Simulation summary

Q: What does r2SCAN+rVV10 give for rhombohedral La2RhI2 (lanthanum rhodium iodide) (#166)?
A: The volume is 34.5 Å3/atom.

Q: What does r2SCAN0 give for CrVO4-type GaPO4 (#63)?
A: The volume is 10.1 Å3/atom.
Experiment gives GaPO4 (P3121) a volume of 12.60 Å³/atom (173 K, diffraction).

Task: estimate the r²SCAN result for orthorhombic Li2VBr2Cl2 (#65).
Answer: volume 21.1 Å3/atom

Q: What does r²SCAN give for orthorhombic YPtGa2 intermetallic (#63)?
A: The volume is 18.3 Å3/atom.

Q: What does r²SCAN give for orthorhombic HfNiSi3 (hafnium nickel silicide) (#65)?
A: The volume is 14.7 Å3/atom.

Q: What does GGA-PBE give for NaBaAu (P-62m)?
A: The volume is 32.6 Å3/atom.

Q: What does GGA-PBE give for tetragonal CsSrBi intermetallic (#129)?
A: The volume is 51.4 Å3/atom.

Q: What does r²SCAN give for tetragonal Ti5Mn3N (titanium manganese nitride) (#123)?
A: The volume is 13.2 Å3/atom.